crystal & symmetry & system & method & result & experimental value \\
\hline
Co & Im-3m & - & revPBE & average DOS within approximately ±0.2 eV of the Fermi level 1.510 states/eV per atom; average band velocity magnitude at E$_{F}$ 3.206 10⁵ m/s; DOS spin polarization near E$_{F}$ -80.74 %; largest local spin magnetic moment μ$_{spin}$ 1.794 Bohr magnetons & Co (Im-3m): ordered moment = 1.7 μB (film, for Co) \\
NiSi2 & Fm-3m & at 6 GPa & r²SCAN & average DOS within approximately ±0.2 eV of the Fermi level 0.266 states/eV per atom; average band velocity magnitude at E$_{F}$ 7.014 10⁵ m/s & - \\